{"formula": "La2Rh3AlSi4", "sg": "P-4m2, No. 115", "case": "neutral Si-site vacancy (site 2 of 3), 30-atom cell, chemical potentials of the pure elements", "xc": "PBEsol", "formation energy [eV]": 2.1}
{"formula": "SrRu2P2", "sg": "I4/mmm", "case": "Ir substituting for Ru, 1 in 10", "xc": "r2SCAN", "density of states within about 0.4 eV of the Fermi level [states/eV per atom]": 0.311}
{"formula": "CsAsF4", "sg": "C2, No. 5", "case": "(100) face, film thickness 15.2 Å", "xc": "HSEsol+SOC", "computed band gap [eV]": 6.2}
{"formula": "Y2Ge2Bi", "sg": "P4/mbm, No. 127", "case": "Sb-on-Bi substitution, site fraction 1/6", "xc": "MS0", "density of states within about 0.4 eV of the Fermi level [states/eV per atom]": 0.520}
{"formula": "GeAsSe", "sg": "C2/m, No. 12", "case": "two-dimensional crystal, 1-layer", "xc": "HSE06+D3", "mean distance to the nearest neighbour [Å]": 2.397, "height between the outermost atoms [Å]": 3.445, "lattice constant a [Å]": 3.839, "lattice constant b [Å]": 6.889}
{"formula": "Mg4Au2Ag3", "sg": "P-3m1, No. 164", "case": "Hg-on-Ag substitution (14-fold site), site fraction 1/12", "xc": "MS0", "remark": "doubtful: it includes the strain energy of another functional's geometry", "substitution energy [eV]": -0.1}
{"formula": "InGa5Al2As8", "sg": "R3m, No. 160", "case": "Pb-on-Al substitution (site 1 of 2), site fraction 1/6", "xc": "PBEsol", "remark": "doubtful: it relaxed to a cell whose proportions differ from the given one's by over 8%", "net spin moment of the cell [μB]": 0.371, "largest spin moment on one atom [μB]": 0.043}
{"formula": "CoAlGe", "sg": "P4/nmm, No. 129", "xc": "PBEsol+DMFT", "largest lasting moment of a d shell in the paramagnet [μB]": 0.267, "largest instantaneous moment of a d shell [μB]": 1.354}
{"formula": "MoCo5", "sg": "P-62m, No. 189", "case": "(10-10) face, film thickness 3.8 Å", "xc": "LDA", "remark": "doubtful: it includes the strain energy of another functional's geometry", "surface energy [J/m²]": 3.8}
{"formula": "LaYCu2O4", "sg": "P-3m1", "xc": "HSE06", "formation energy [eV per atom]": -2.5}
{"formula": "TaSn2", "sg": "I4/mcm, No. 140", "xc": "r2SCAN", "volume [Å³ per atom]": 22, "lab value": "TaSn2 (Fddd): volume = 22.04 Å³/atom (diffraction)"}
{"formula": "NaYSSe", "sg": "R3m, No. 160", "case": "(11-20) face, film thickness 4.0 Å", "xc": "PBEsol", "computed smallest direct gap [eV]": 2.928}
{"formula": "Mo3VS4Te4", "sg": "Pm", "case": "I substituting for Te (site 3 of 4), 1 in 8", "xc": "r2SCAN+D3(BJ)-ATM", "density of states within about 0.4 eV of the Fermi level [states/eV per atom]": 0.416}
{"formula": "ZrPtZn2", "sg": "F-43m, No. 216", "xc": "r2SCAN+SOC", "density of states within about 0.2 eV of the Fermi level [states/eV per atom]": 0.389, "mean Fermi velocity [10⁵ m/s]": 3.410}
{"formula": "MgHg3SeTe3", "sg": "R3m, No. 160", "xc": "HSE06", "computed gap between filled and empty levels [eV]": 0.164}
{"formula": "Sr2AuBi", "case": "(110) surface slab, approximately 8 Å thick, with As on the outermost Bi sites", "xc": "r2SCAN", "electron affinity [eV]": 2.6}